First-principles data

PET-MAD-S 1.6 (machine-learned potential) predicts that SrCa2F6 (space group P-3m1, no. 164) (-3.6% biaxial strain parallel to (0001)) has a volume per atom of 13.9 Å³/atom. rigid-ion Morse (force field) predicts that CaZn3O4 (space group P3m1, no. 156) has a volume per atom of 13.2 Å³/atom. PBE gives Sn3Ge3Pb4 (space group Imm2) a volume per atom of 35.4 Å³/atom. PBEsol predicts that BaPbHfZrO6 (space group Pmmm, no. 47) (ε_[010] = -2%, uniaxial) has a volume per atom of 14.2 Å³/atom. PBE predicts that Hf2TiRuN4 (space group Pmmm) (at 2 GPa) has a volume per atom of 10.8 Å³/atom. r2SCAN+D3(BJ) predicts that WMo3S4Te4 (space group Pm) (+1.5% biaxial strain in the (001) plane) has a volume per atom of 22.0 Å³/atom. r2SCAN+D3(BJ)-ATM predicts that NaBaTiBiO6 (space group F-43m) has a volume per atom of 13.2 Å³/atom. When SnO2 (P42/mnm) is measured, the volume is 11.92 Å³/atom (diffraction). PET-MAD-S 1.6 (machine-learned potential) gives tin(IV) oxide (space group P4_2/nmc, no. 137) a volume per atom of 11.4 Å³/atom. In the lab, unstrained LuAu (Pm-3m) shows a volume of 21.35 Å³/atom (diffraction). PET-OMat-S (machine-learned potential) gives B2 LuAu (space group Pm-3m, no. 221) (-1% biaxial strain parallel to (111)) a volume per atom of 21.7 Å³/atom. GFN1-xTB (tight binding) gives Ga4Al3As6Sb (space group I-4m2) a volume per atom of 23.6 Å³/atom. PBEsol predicts that GaB3N2P2 (space group Amm2, no. 38) has a volume per atom of 10.3 Å³/atom. In the lab, MgAuGa (P-62m) shows a volume of 17.62 Å³/atom (296 K, diffraction). PET-MAD-S 1.6 (machine-learned potential) gives MgAuGa (space group I-4m2, no. 119) a volume per atom of 21.0 Å³/atom. rev-vdW-DF2 gives κ-Co3AlC (space group Pm-3m) a volume per atom of 10.2 Å³/atom. rev-vdW-DF2 gives ordered MoS0.25Te1.75 (space group Cm, no. 8) (+2% biaxial strain parallel to (001)) a volume per atom of 25.3 Å³/atom. PBE predicts that GaY2BBi4 (space group P3m1) has a volume per atom of 34.7 Å³/atom. PET-MAD-S 1.6 (machine-learned potential) predicts that TiGeC2 (space group P6_3mc, no. 186) has a volume per atom of 12.6 Å³/atom.